r2SCAN run on In3GaP4 (space group P-43m) finished: calculated band gap = 1.22 eV [experiment: In0.75Ga0.25P (P63mc): band gap = 1.6 eV (nanostructure, 10 K, photoluminescence assigned to band-to-band emission)]
r2SCAN+rVV10 run on orthorhombic Sb2Se3 (space group Pnma) finished: shear modulus = 14 GPa, Young's modulus = 36 GPa
r2SCAN+rVV10 run on KCuIn2Se4 (space group Cmcm) finished: formation energy = -0.71 eV/atom
r2SCAN+rVV10 run on ordered Mg0.2Hg0.8Te (space group I-4m2, tetragonal), H at an interstitial site finished: volume that one added H atom takes up = 23.9 Å³, change of the cell's net moment with one H atom added = 0.00 μB
r2SCAN+rVV10 run on Sm2Ti2O5S2 (space group I4/mmm, tetragonal) finished: density = 5.36 g/cm³, energy above competing phases = -36 meV/atom
r2SCAN run on Mo3Pt2N (space group P4132) finished: magnetic moment = 0.00 μB/atom
r2SCAN run on Ti2MoC3 (space group Pnma) finished: volume = 10.2 Å³/atom
r2SCAN run on Ti3Ta3N (space group Fd-3m, cubic) finished: formation energy = -0.31 eV/atom
r2SCAN+U run on BaCo2(PO4)2 (space group P-3) finished: formation energy = -2.44 eV/atom
HSE06 run on corundum-type Mg4Ta2O9 (space group P-3c1) finished: volume = 10.8 Å³/atom [experiment: volume = 10.82 Å³/atom (diffraction)]
r2SCAN run on Cu2HgSiTe3Se (space group Cm, monoclinic), neutral Cu vacancy defect finished: change of the net moment by a vacancy = 0.00 μB
PBEsol run on L12 YPd3 (space group Pm-3m, cubic) finished: formation energy = -0.86 eV/atom [experiment: formation enthalpy = -316 kJ/mol (direct synthesis calorimetry)]
r2SCAN run on (110) Ca2TiRuO6 surface (space group P2_1/c, monoclinic) finished: surface energy = 1.48 J/m2
r2SCAN run on MnFe5 (space group Amm2, orthorhombic) finished: largest atomic moment = 3.54 μB, magnetisation = 2.73 T, size of the spin polarisation at Fermi level = 61 %, lead of parallel spins over the best other order = 25 meV per magnetic atom
r2SCAN run on LaPd2O4 (space group I41/a), no spin finished: formation energy = -1.76 eV/atom
the study of adsorption in HSE06 (starting from r2SCAN's structures) run on (10-10) Li2Fe3SbO8 surface (space group P6_3mc, hexagonal) finished: adsorption energy of OH by HSE06 = 1.52 eV